| Crystal | Space group | System | measured | Theory | Remark | Result |
|---|---|---|---|---|---|---|
| CaPdAuGa2 | I-4m2 | at 2.5 GPa | - | r²SCAN | doubtful | lattice constant a 4.343 Å; unit-cell parameter c 10.12 Å |
| Ca3In2O6 | I4/mmm | - | - | GGA-PBEsol | - | average volume per atom 14.4 Å³/atom |
| TlBiTe | Pnma | - | - | GGA-PBEsol | - | computed Eg 0.00 eV |
| ZrHfN2 | P3m1 | - | - | PET-OMat-S (machine-learned potential) | without LO-TO splitting | highest optical phonon frequency at Γ 514 cm^-1 |
| Cu3Al2InSe6 | C2 | - | - | GAM | doubtful: it includes the strain energy of another functional's geometry | formation energy from the elements -0.15 eV per atom |
| IrRh5Al8 | P2/m | +0.75% isotropic strain within the (001) plane | - | r²SCAN | - | computed Eg 0.00 eV |
| MnCo2Ge | Fm-3m | (001) plane strained biaxially by +1.6%, remaining dimensions unchanged | unstrained MnCo2Ge (Fm-3m): ordered moment 3.61 μB (for Mn, spin moment, neutron scattering) | GGA-PBEsol | - | DOS within ~0.2 eV of EF 0.332 states/eV per atom; average vF 4.921 10⁵ m/s; near-EF spin polarization 95.44 %; maximum site-projected spin moment 3.031 Bohr magnetons; E_strain 8.289 meV per atom; avg. in-plane stress (+ = tension) 7.215 GPa |
| VRhCoNi | Pmmm | - | - | MS-PBEl | doubtful: it includes the strain energy of another functional's geometry | formation energy from the elements -0.30 eV per atom |
| Rb2NbBr2I4 | C2/m | +0.5% uniaxial strain along [100] | - | SevenNet-0 (machine-learned potential) | - | E_strain 0.021 meV per atom; uniaxial stress (+ tensile, − compressive) 0.032 GPa |
| chalcopyrite cadmium germanium phosphide | I-42d | +1.6% isotropic strain within the (110) plane | unstrained CdGeP2 (I-42d): band gap 1.72 eV | DD-r2SCANH | - | computed Eg 1.48 eV |
| Pb2BO3Br | P321 | - | - | GGA-PBEsol | - | hole eff. mass (directional harmonic avg.) 1.069 m0; polycrystalline shear modulus in the Voigt-Reuss-Hill approximation 15.17 GPa; aggregate Young's modulus Y (VRH) 39.46 GPa; C11 72.12 GPa; C12 41.54 GPa |
| PbGeS3 | P-31m | - | PbGeS3 (monoclinic, P21/c): density 5.05 g/cm³ | r2SCAN+rVV10 | - | mass density 5.168 g/cm³; average nearest-neighbor distance 2.343 Å; lattice constant a 6.549 Å; unit-cell parameter c 6.505 Å; mean bond length between the Pb site and its 6 nearest neighbours 2.876 Å |